Computed values

* Ba3CaGeN4 (P2_13): DFT-r2SCAN volume 22 Å^3/atom
* GaTi2SiN5 (C2/c): DFT-r2SCAN volume 11 Å^3/atom
* Cu3ZnFe8O16 (P1): r2SCAN+U volume 11 Å^3/atom
* BaSb2O6 (P-31m): r2SCAN+rVV10 volume 16 Å^3/atom; vs expt.: volume = 15.59 Å³/atom (294 K, diffraction)
* Mn5PtAs2 (P-4m2): r2SCAN+rVV10 volume 15 Å^3/atom
* Rb2HfW3O12 (R-3m): r2SCAN+rVV10 volume 15 Å^3/atom
* CaCuNiTe3 (P3): DFT-r2SCAN volume 25 Å^3/atom
* NaCuNi3O8 (R-3m): DFT-HSE06 volume 12 Å^3/atom